Volume: theory against experiment

Co(IO3)2·4H2O (P21/c)
- calculated, r2SCAN+rVV10: 10.26 Å³/atom
- experiment: 10.94 Å³/atom (diffraction)

ammonium pentaborate tetrahydrate (NH4B5O6(OH)4·2H2O) (Aea2)
- calculated, r2SCAN+rVV10: 9.15 Å³/atom
- experiment: 9.50 Å³/atom (93 K, diffraction)

C8H8ClCuN2 (P-1)
- calculated, r2SCAN+rVV10: 10.56 Å³/atom
- experiment: 11.36 Å³/atom (295 K, diffraction)

PbC12N4H10Cl2 (P-1)
- calculated, r2SCAN+rVV10: 12.46 Å³/atom
- experiment: 12.64 Å³/atom (100 K, diffraction)

fluorite TbO2 (Fm-3m)
- calculated, PET-OMat-S (machine-learned potential): 13.64 Å³/atom
- calculated, GGA-PBE: 12.67 Å³/atom
- experiment: 11.85 Å³/atom (diffraction)

Gd3Sn7 (Cmmm)
- calculated, HSE: 26.26 Å³/atom
- calculated, GGA-PBEsol: 25.35 Å³/atom
- calculated, r²SCAN: 26.38 Å³/atom
- experiment: 25.91 Å³/atom (diffraction)

C4H6CdClN2O4P (P-1)
- calculated, r2SCAN+rVV10: 10.73 Å³/atom
- experiment: 11.24 Å³/atom (293 K, diffraction)

GdLu3S6 (P21/m)
- calculated, GGA-PBE: 22.43 Å³/atom
- calculated, r²SCAN: 22.2 Å³/atom
- calculated, r2SCAN+rVV10: 21.91 Å³/atom
- experiment: 22.55 Å³/atom (diffraction)